Benchmark for BiTe (P-3m1)

Lattice constant c: calculated: PBE+D3(BJ) 23.8 Å; rVV10 24.41 Å; r2SCAN+D3(BJ) 24.5 Å | expt.: 24.05 Å (tsumoite); 23.97 Å (BiSe type)
Formation energy: calculated: DFT-PBEsol -0.188 eV/atom; DFT-PBE -0.201 eV/atom; DFT (LDA) -0.181 eV/atom; rev-vdW-DF2 -0.187 eV/atom; PBE+D3 -0.235 eV/atom; r2SCAN+D4 -0.226 eV/atom; DFT (r2SCAN) -0.225 eV/atom; PBE+D3(BJ) -0.199 eV/atom; optB86b-vdW -0.187 eV/atom; vdW-DF-cx -0.184 eV/atom; r2SCAN+rVV10 -0.226 eV/atom | expt.: -34 kJ/mol, or -0.1762 eV/atom (formation enthalpy, 298 K, EMF of concentration cells)